First-principles data

DFT-PBEsol gives Cu2SeP (R-3m, no. 166) a V/N of 14.8 Å3/atom.

PBE+D3 predicts that cadmium mercury calcium sulfide (CdHgCa2S4) (P3m1, no. 156) has a V/N of 28.2 Å3/atom.

Tersoff (force field) gives Ge7Si (C2/m, no. 12) (-0.5% biaxial strain in the (001) plane) a V/N of 22.1 Å3/atom.

In experiments on Nb3Ge (Pm-3n), the volume is 17.25 Å³/atom (diffraction). PET-OMat-S (machine-learned potential) predicts that Nb3Ge (niobium-germanium) (Pm-3m, no. 221) has a V/N of 17.4 Å3/atom.